First-principles data

HSE run on ZrAu in P4/nmm finished: frequency of the lowest Γ-point optical mode (negative values denote imaginary frequencies) = 93.84 1/cm
GGA-PBEsol run on tetragonal Na2LiTaS4 in P-42m, no. 111, uniaxial [100] strain of +2% finished: frequency of the lowest Γ-point optical mode (negative values denote imaginary frequencies) = 44.80 1/cm
r2SCAN+D3(BJ)-ATM+SOC run on Ba3V2O8 in R-3m, +1.5% uniaxial strain along [1-100] finished: strain energy Es = 0.898 meV per atom, uniaxial stress (+ tensile, − compressive) = 1.213 GPa
GGA-PBEsol run on cubic NiGe2 in Fm-3m, no. 225 finished: C44 = 36.57 GPa, ħω_p (directional average) = 6.532 eV, direction-averaged ρλ = 10.00 10⁻¹⁶ Ω m², Poisson's ratio (Hill) = 0.371, speed of sound (longitudinal, polycrystalline) = 4.792 km s⁻¹, polycrystalline shear wave velocity = 2.169 km s⁻¹
rev-vdW-DF2 run on tetragonal Cs3Ag2Br in P4/mmm, no. 123 finished: frequency of the lowest Γ-point optical mode (negative values denote imaginary frequencies) = 27.84 1/cm
HISS run on trigonal AgAlS2 in P3m1, no. 156, +3% equibiaxial strain in (0001), other strain components zero finished: calculated band gap Eg = 3.3 eV; vs experiment: unstrained AgAlS2 (I-42d): band gap = 3.13 eV (single crystal, room-temperature gap)
WC run on cubic Sc3TlC in Pm-3m, no. 221 finished: calculated band gap Eg = 0.0 eV
r2SCAN+D3(BJ) run on Hf2VS2Se3Te in Cm finished: density ρ = 6.553 g/cc, average nearest-neighbor distance ⟨dNN⟩ = 2.545 Å, unit-cell edge length a = 18.55 Å, cell length b = 3.495 Å, unit-cell edge length c = 6.866 Å, conventional-cell β = 107.7 °
GGA-PBEsol run on monoclinic ordered In0.625Ga0.375N in Cm, no. 8 finished: maximum phonon frequency at Γ (simulation cell) = 641.3 1/cm
GGA-PBEsol run on tetragonal PdCuBiO in P4/nmm, no. 129 finished: volume per atom = 18 A^3/atom
r2SCAN+rVV10 run on tetragonal Ti2RuZn in P4/mmm, no. 123 finished: average DOS within approximately ±0.2 eV of the Fermi level = 0.396 states/eV per atom, average band velocity magnitude at EF = 3.165 10⁵ m/s
HSE run on t-LaNbO4 finished: calculated band gap Eg = 5.8 eV; vs experiment: LaNbO4 (monoclinic fergusonite, C2/c): band gap = 4.35 eV (powder, UV-vis diffuse reflectance)